{"compound": "Ag2 Cd1 S1 Sn1 Te3", "space_group": "Cm", "method": "r2SCAN+rVV10 with independent particles and HSE06's gap, at long wavelengths", "Δn(ω→0) in the IPA": 0.162, "long-wavelength refractive index (IPA)": 3.08}
{"compound": "tetragonal scheelite BiVO4", "space_group": "I41/a", "method": "HSE06", "theoretical lowest direct bandgap [eV]": 3.33}
{"compound": "Fe3 Ir1 Zr2", "space_group": "R-3m", "method": "r2SCAN", "net spin moment [μB per atom]": 1.11}
{"compound": "Sn1 Te4 Zr1", "space_group": "Cmc2_1", "method": "optB86b-vdW", "mean atomic volume [Å³/atom]": 31.5}
{"compound": "half-Heusler zirconium nickel tin", "method": "r2SCAN, without spin-orbit coupling, over all directions", "CBM effective mass [m₀]": 0.60, "measured": "ZrNiSn (F-43m): electron mass = 2.9 mₑ (a density-of-states mass, with all three valleys, at 17 K, by angle-resolved photoemission, on a single crystal doped with antimony)"}
{"compound": "Bi1 Mn2 O6 Sr1", "space_group": "I4mm", "method": "r2SCAN", "second-largest principal plasma energy ħω_p as a fraction of the largest": 0.92, "flat-surface solar absorptance [%]": 72, "luminous transmittance in daylight (200 nm film) [%]": 11, "LSPR quality factor −ε′/ε″ (λ = 555 nm)": 0.00, "reflectance (555 nm) [%]": 9, "reflectance contrast between polarisations at 555 nm [points]": 4}
{"compound": "zircon-type NbBO4", "method": "r2SCAN", "E_form [eV per atom]": -2.80}
{"compound": "Hf1 O4 Sn1", "space_group": "P2/c", "method": "Kwant, on bands from HSE06 with spin-orbit coupling", "remark": "or less", "peak tunnelling current density under forward bias [log₁₀ of A/cm²]": -6, "tunneling current density at 0.3 V reverse bias [log₁₀ of A/cm²]": -6}
{"compound": "CuBeGaSe3", "space_group": "I-42d", "system": "(110) surface", "method": "r2SCAN", "surface energy σ [J/m^2]": 0.43}
{"compound": "Sb2 Sc3 Se1", "space_group": "Immm", "system": "wavelength: 555, thickness: 200", "method": "PBEsol", "minimum plasma energy over polarizations [eV]": 3.44, "second-largest principal plasma energy ħω_p as a fraction of the largest": 1, "reflectance (555 nm) [%]": 43, "LSPR quality factor −ε′/ε″ (λ = 555 nm)": 0.00, "L*": 71.4, "a* (CIE 1976 L*a*b*)": 1}
{"compound": "K3BrCl2", "space_group": "Immm", "method": "optB86b-vdW", "net spin moment [μB per atom]": 0.00}
{"compound": "In3PTe2Se", "space_group": "Pmn21", "method": "r2SCAN+rVV10", "volumetric mass density [g/cm³]": 5.41, "cohesive energy [eV per atom]": 3.18, "DOS(EF) [per eV per atom]": 0.005}
{"compound": "Co1 Mn5", "space_group": "Cmmm", "method": "r2SCAN", "B0 [GPa]": 94}
{"compound": "YMoO3", "space_group": "Pnma", "method": "r2SCAN", "Λ50 at 300 K (phonon BTE, r2SCAN) [nm]": 8.3, "4ph scattering rate Γ_4ph normalised by the total rate for heat-carrying modes at 300 K (BTE with r2SCAN force constants) [%]": 19.6}
{"compound": "Bi1 O4 Zr1", "space_group": "P-1", "method": "r2SCANh", "static dielectric constant κ": 28.4}
{"compound": "Co2 Li1 S4", "space_group": "Fd-3m", "method": "r2SCAN", "transport spin polarisation Pt (negative for minority spin) [%]": 0.00, "minimum plasma frequency over all directions [eV]": 2.02, "free-carrier plasma frequency along the direction where it is highest [eV]": 2.02, "ρλ [10⁻¹⁶ Ω m²]": 21.8, "product of bulk resistivity and mean free path along the most favourable axis [10⁻¹⁶ Ω m²]": 21.8, "product of bulk resistivity and mean free path along the least favourable axis [10⁻¹⁶ Ω m²]": 21.8}
{"compound": "stannite Cu2CdSiTe4(102)", "space_group": "I-42m", "method": "r2SCAN", "surface energy σ [J/m^2]": 0.38}
{"compound": "Mg3MoN4", "space_group": "Pmn21", "method": "HSE06", "minimum vertical separation between the two lowest conduction bands near the CBM (HSE06, up to 5 eV) [eV]": 0.01}
{"compound": "Ba3 La4 O9", "space_group": "R3", "method": "r2SCAN0", "static dielectric constant κ": 26.2}
{"compound": "BaPd2As2", "space_group": "P4/mmm", "method": "PBEsol", "square-wire resistivity ρ (w = 8 nm, T = 300 K) [μΩ·cm]": 47.8}
{"compound": "Ca3 N3 Sn1", "space_group": "R-3", "system": "temperature: 300", "method": "PBEsol", "c-axis lattice thermal conductivity at 300 K (BTE, PBEsol) [W/(m·K)]": 3.34}
{"compound": "La2Bi2O7", "space_group": "Fd-3m", "method": "r2SCAN", "volumetric mass density [g/cm³]": 7.70, "energy relative to competing phases [meV/atom]": 59, "cohesive energy [eV per atom]": 5.23, "DOS(EF) [per eV per atom]": 0.49}
{"compound": "Sc2MgZn3", "space_group": "P-3m1", "method": "anisotropic Eliashberg theory in r2SCAN", "Tc (anisotropic Eliashberg, r2SCAN, any SOC correction included) [K]": 0.0}
{"compound": "Ga1 Nb1 O6 Sr2", "space_group": "I4/m", "method": "HSE06", "theoretical band gap [eV]": 4.96, "measured": "band gap = 3.8 eV (powder, diffuse reflectance)"}
{"compound": "Hg1 Mg2 Se3", "space_group": "Cc", "method": "HSEsol", "E_form [eV per atom]": -1.04}
{"compound": "Se4 Ta5", "space_group": "I4/m", "method": "r2SCAN", "volumetric mass density [g/cm³]": 12.16, "energy relative to competing phases [meV/atom]": 133, "cohesive energy [eV per atom]": 6.10, "DOS(EF) [per eV per atom]": 0.47}
{"compound": "In1 Sc1 Te3", "space_group": "Cmc2_1", "method": "TASK", "theoretical Eg,dir^TASK − Eg,fund^TASK [eV]": 0.14}
{"compound": "Pd2 Si1 Tm1(201)", "space_group": "Pnma", "method": "r2SCAN", "surface energy σ [J/m^2]": 1.52}
{"compound": "Ba2 Cu1 O3", "space_group": "Immm", "method": "r2SCAN+rVV10", "mean atomic volume [Å³/atom]": 16.8}
{"compound": "Ca1 O2 V1", "space_group": "I4_1/amd", "method": "HSE06", "theoretical band gap [eV]": 3.41}
{"compound": "gamma-silicon nitride", "method": "r2SCAN", "E_form [eV per atom]": -1.12, "measured": "formation enthalpy = -776 kJ/mol (powder, oxide melt drop solution calorimetry)"}
{"compound": "chalcopyrite zinc germanium phosphide", "space_group": "I-42d", "method": "a thermal average over PBEsol's bands (fitted to HSE06's, with spin-orbit coupling)", "electron conductivity mass m*c [m₀]": 0.38}